Computed values

Calculations on HfMoTi2O8 in Pmmm with PET-OMat-S (machine-learned potential) yield a volume of 12 Å³ per atom.
With EAM (force field), we obtain for TaAl in Pm-3m a volume of 18 Å³ per atom.
With r²SCAN, we obtain for HfZr2TiO8 in P2/m a calculated band gap of 2.7 eV.
With revTPSS, we obtain for PdPtSbBi in P3m1 a density of states within about 0.2 eV of the Fermi level of 0.531 states/eV per atom and a mean Fermi velocity of 7.267 10⁵ m/s.
With rSCAN, we obtain for AuGaSSe in Cm (remark: doubtful) a density of states within about 0.2 eV of the Fermi level of 0.092 states/eV per atom.
With PBE+D3(BJ), we obtain for SnCdO2 in P4mm (on the lattice of SnZnO2) a mean electron effective mass of 0.34 electron masses.
Calculations on CuZn2GaS4 in I-42m (+2% uniaxial strain along [001]) with r²SCAN yield a volume of 19 Å³ per atom. In experiments on unstrained CuZn2GaS4 (I-42m), the volume is 19.03 Å³/atom (299 K, diffraction).
Calculations on In6MnSi2O9 in Fm-3m with r²SCAN yield a net magnetic moment of 0.2 μB per atom.
Calculations on Sn3SiGe4 in P3m1 (-1.2% biaxial strain in the (11-20) plane) with GFN1-xTB (tight binding) yield an energy relative to the unstrained cell of 2.428 meV/atom and a mean in-plane stress, positive in tension of -1.196 GPa.
Calculations on Mn6Zn2BN in P4/mmm with MACE-MPA-0 (machine-learned potential) yield a shear modulus (Hill average) of 77.16 GPa, a Young's modulus (Hill average) of 195.1 GPa, an elastic constant C11 of 257.4 GPa, an elastic constant C12 of 70.83 GPa, an elastic constant C13 of 80.80 GPa and an elastic constant C33 of 262.6 GPa.
With RPBE, we obtain for MoCo in Pm-3m a density of states within about 0.2 eV of the Fermi level of 1.219 states/eV per atom, a mean Fermi velocity of 3.734 10⁵ m/s, a spin polarisation near the Fermi level of -3.96 %, a largest spin moment on one atom of 1.636 μB and an energy relative to the P4/mmm structure of 122.2 meV/atom.
With GGA-PBEsol, we obtain for ordered In0.4Ga0.6As in R3m a density of 5.434 g/cm³, a mean distance to the nearest neighbour of 2.495 Å, a lattice constant a of 4.123 Å, a lattice constant c of 50.67 Å and a mean distance from the As site to its 4 nearest neighbours of 2.529 Å.
With r²SCAN, we obtain for Ge2N2O in Cc (-0.5% uniaxial strain along [010]) a calculated band gap of 3.1 eV.
With r²SCAN, we obtain for Sr2ZrSi2O8 in P4bm a mean electron effective mass of 0.50 electron masses.
With GGA-PBE, we obtain for PdAg3Cu2Sn2 in Pm a lattice constant a of 5.066 Å, a lattice constant b of 4.640 Å, a lattice constant c of 5.899 Å, a density of 9.515 g/cm³, a mean distance to the nearest neighbour of 2.807 Å and a β of the conventional cell of 90.66 °.
Calculations on BiGa2N3 in P3m1 with PBE0@PBE (remark: doubtful: the step to a band edge, which was taken from another method's bands, may not hold here) yield a calculated band gap of 1.1 eV.
Calculations on Pb3NSb in Pm-3m with GGA-PBEsol yield a lowest optical phonon at the zone centre (negative if imaginary) of -204.3 cm⁻¹.
Calculations on CdPbTe2 in P3m1 with GGA-PBEsol yield a volume of 40 Å³ per atom.
Calculations on RuIr2NbO8 in Cmm2 (-1.6% uniaxial strain along [001]) with GGA-PBE yield a volume of 11 Å³ per atom.
With HSE, we obtain for an ultrathin sheet of WMo2S6 (+2.4% biaxial strain in its plane) an electron affinity of 4.6 eV.
Calculations on ordered ZnS0.5Se0.5 in P3m1 (+3% uniaxial strain along [11-20]) with AM05 yield a volume of 21 Å³ per atom.
With rev-vdW-DF2, we obtain for CdGePCl in P3m1 a density of 4.718 g/cm³, a mean distance to the nearest neighbour of 2.640 Å, a lattice constant a of 3.232 Å, a lattice constant c of 19.57 Å and a mean distance from the Ge site to its 3 nearest neighbours of 2.621 Å.
With GFN1-xTB (tight binding), we obtain for Sn3Ge6Si in R3m (-1% biaxial strain in the (0001) plane) a volume of 26 Å³ per atom.
With PET-OMat-S (machine-learned potential), we obtain for FeS in Fm-3m (remark: not the ground state) a bulk modulus of 82 GPa. In experiments on FeS (P-62c), the bulk modulus is 73 GPa (300 K, compression data).